Simulation summary

Calculations on wolframite-type nickel molybdate [P2/c] (+2.4% [100] uniaxial strain) with HSEsol (remark: not the ground state; without LO-TO splitting) yield a highest phonon wavenumber at q = 0 (without LO–TO splitting) of 898 cm-1. As measured, unstrained NiMoO4 (P2/c) has a highest zone-centre phonon of 852 cm⁻¹ (polycrystal, 295 K, Raman spectroscopy).